Simulation summary

Crystal  Symmetry  System  Theory  Result  experiment
tetragonal Cd1 Cs2 Se4 Sn1  No. 121  -  HSEsol  volume 32.5 Å3/atom  -
tetragonal ordered Sr1.75Ca1.25Cd  No. 99  -  DFT-r2SCAN  formation energy from the elements -0.17 eV/atom  -
trigonal Pd1 Te2  No. 164  -  r2SCAN+rVV10  magnetization M 0.00 μ_B/atom  -
tetragonal Ga1 Se2 Tl1  No. 119  -  HSEsol  volume 25.4 Å3/atom  Ga1 Se2 Tl1 (I4/mcm): volume 26.01 Å³/atom (diffraction)
monoclinic Ba1 Hf1 O8 P2  No. 12  -  DFT-r2SCAN  density 4.69 g/cm^3; energy above the lowest-energy combination of other phases -15 meV atom⁻¹; cohesive energy 6.26 eV/atom  -
Tl2PbCdTe4  I222  -  DFT-HSE06  calculated energy gap 0.40 eV  -
2H-WS2  No. 194  -  DFT-HSE06  calculated minimum vertical gap between the valence and conduction bands 2.28 eV  smallest direct gap 1.98 eV (300 K, A exciton transition energy, exciton binding not added)
monoclinic Cs1 Fe2 K1 O4  No. 4  -  DFT-r2SCAN  density 4.24 g/cm^3; energy above the lowest-energy combination of other phases 8 meV atom⁻¹; cohesive energy 4.57 eV/atom  -
rhombohedral F6 Hg1 Pt1  No. 148  -  DFT-PBE  density 6.87 g/cm^3; energy above the lowest-energy combination of other phases -100 meV atom⁻¹; cohesive energy 2.99 eV/atom  density 7.55 g/cm³ (LiSbF6 type, powder)
monoclinic Ba2 Co2 O5  No. 9  transition: Curie  r2SCAN+U fit to orders, mean field  Curie temperature T_C in the mean-field approximation (energy-mapping method) 701 K  -
orthorhombic Cd3 Se4 Tl2  No. 26  -  r2SCAN+rVV10  formation energy from the elements -0.58 eV/atom  -
Ti3NbH6  R-3m  -  DFT-PBE  magnetization M 0.05 μ_B/atom  -
orthorhombic Be1 Cs1 Li1 Te2  No. 67  -  r2SCAN+rVV10  volume 29.4 Å3/atom  -
tetragonal P1 Si2 U7  No. 107  -  DFT-r2SCAN  formation energy from the elements -0.35 eV/atom  -
hexagonal Be1 Ni2 Si1  No. 194  -  DFT-r2SCAN  magnetization M 0.00 μ_B/atom  -
Ta(BO3)(TeO3)  P3  -  DFT-PBE  volume 13.7 Å3/atom  -
tetragonal In1 Na1 Sn1 Zn2  No. 129  -  DFT-r2SCAN  formation energy from the elements -0.07 eV/atom  -
rhombohedral Al3 Fe1 O6  No. 155  -  r2SCAN+U  volume 8.9 Å3/atom  -
orthorhombic B2 Hf3 Ni2 Os3  No. 55  -  DFT-r2SCAN  magnetization M 0.00 μ_B/atom  -
α-SnSe  Pnma  -  DFT-PBE  calculated energy gap 0.10 eV  band gap 0.9 eV (orthorhombic GeS type)
orthorhombic Ru1 Sb2 Te1  No. 71  -  DFT-r2SCAN  formation energy from the elements -0.26 eV/atom  -
monoclinic Br2 Cl4 Pd3  No. 12  -  r2SCAN+rVV10  volume 24.3 Å3/atom  -
monoclinic As2 Be4 Rb2 Si1  No. 10  -  DFT-HSE06  calculated minimum vertical gap between the valence and conduction bands 1.81 eV  -
monoclinic Ca1 Fe2 S4  No. 15  -  DFT-r2SCAN  volume 22.7 Å3/atom  -